Simulation summary

MACE-MPA-0 (machine-learned potential) run on CoHfP (P-6m2) finished: volume = 14 Å³/atom
PET-OMat-S (machine-learned potential) run on half-Heusler FeTaSb (F-43m) finished: volume = 18 Å³/atom
DFT-r2SCAN run on Si5C3 (Amm2) (remark: doubtful: it relaxed to a cell whose proportions differ from the given one's by over 8%) finished: volume = 13 Å³/atom
DFT-r2SCAN run on Sn2HgNiY (I-4m2) finished: volume = 22 Å³/atom
r2SCAN+D3(BJ) run on BiSBr (P3m1) finished: volume = 30 Å³/atom; vs measured: BiSBr (Pnma): volume = 26.00 Å³/atom (diffraction)
r2SCAN+D3(BJ)+SOC run on AlCd3Ca (I4mm), at 2 gigapascals finished: volume = 23 Å³/atom
DFT-PBEsol run on TaNiGa (F-43m) finished: volume = 15 Å³/atom
DFT-r2SCAN run on TaSi5C6 (P3m1) finished: volume = 11 Å³/atom
PET-OMAD-S (machine-learned potential) run on foordite Nb2SnO6 finished: volume = 13 Å³/atom; vs measured: volume = 12.87 Å³/atom (diffraction)
DFT-r2SCAN run on GaScN2 (R-3m) finished: volume = 10 Å³/atom
DFT-PBEsol run on InNa2SbI6 (R3) finished: volume = 40 Å³/atom
WC run on AgCu2PSe4 (I-42m) finished: volume = 21 Å³/atom
DFT-r2SCAN run on Zn2Sr3P4 (C2/m) finished: volume = 23 Å³/atom
OFR2 run on Co2CaSiP (Fmm2) finished: volume = 14 Å³/atom
DFT (LDA) run on WTa2S5Te (P3m1) finished: volume = 19 Å³/atom
PET-OMAD-S+D3(BJ) (machine-learned potential) run on wurtzite BP (P63mc), ε_biax = +0.5% in the (10-10) plane finished: volume = 11 Å³/atom; vs measured: unstrained BP (F-43m): volume = 11.77 Å³/atom (diffraction)